rutile GeO2 (P42/mnm) / r2SCAN / ΔE_f -1.9 eV per atom [expt.: formation enthalpy = -580.1 kJ/mol (298.15 K)]
Ga2AsBr (#31) / PBEsol / ΔE_f -0.2 eV per atom
phenacite-type germanium nitride / PBEsol (remark: doubtful) / ΔE_f -0.2 eV per atom [expt.: Ge3N4 (phase not stated): formation enthalpy = -65.3 kJ/mol (298 K)]
Ga5N2PSbAs (#8) / SevenNet-l3i5 (machine-learned potential) / ΔE_f -0.1 eV per atom
Hf2SSe3 (C2/m) / optB88-vdW (remark: doubtful: it includes the strain energy of another functional's geometry) / ΔE_f -1.6 eV per atom
GeC2O6 (#21) / PBE / ΔE_f -0.9 eV per atom
InSc2N3 (Immm) / LDA (remark: doubtful: it includes the strain energy of another functional's geometry) / ΔE_f -1.6 eV per atom
TaVO5 (#11) / vdW-DF2 (remark: doubtful: it includes the strain energy of another functional's geometry) / ΔE_f -2.8 eV per atom